Calculated properties

HSE06 hybrid DFT predicts that In2GaP3 [P3m1] (on the lattice of In2GaAs3) has a calculated minimum direct energy gap of 0.822 eV.
B3PW91 predicts that PbGeP2 [P3m1] (remark: doubtful: the step to a band edge, which was taken from another method's bands, may not hold here) has a calculated minimum direct energy gap of 1.297 eV.
PBE0@PBE gives ordered Hf0.5Zr0.5O2 [R-3m] a calculated minimum direct energy gap of 6.351 eV.
Experimentally, unstrained Cd3Se3O10 (P21) has a band gap of 4.39 eV (298 K, UV-vis diffuse reflectance). GGA-PBE gives Cd3Se3O10 [P21] (-4.5% biaxial strain in the (010) plane, other dimensions held) a calculated minimum direct energy gap of 3.301 eV.
In the lab, unstrained ZnO (P63mc) shows a band gap of 3.2 eV (300 K). HSE06@PBE gives ZnO (+1% uniaxial strain along [1-100]) a calculated minimum direct energy gap of 2.661 eV.
Experiment gives unstrained SiC (cubic, F-43m) a smallest direct gap of 6.0 eV (300 K). GW (G0W0 from PBE) predicts that 2H-SiC (+2.4% biaxial strain in the (10-10) plane, other dimensions held) has a calculated minimum direct energy gap of 4.851 eV.
HSE03 gives Li4TiO4 [Cmcm] a calculated minimum direct energy gap of 6.149 eV.
When unstrained SiO2 (P42/mnm) is measured, the optical gap is 8.75 eV (single crystal, 290 K, optical absorption threshold). GLLB-SC gives β-quartz SiO2 (+3% biaxial strain in the (10-10) plane, other dimensions held) a calculated minimum direct energy gap of 9.330 eV.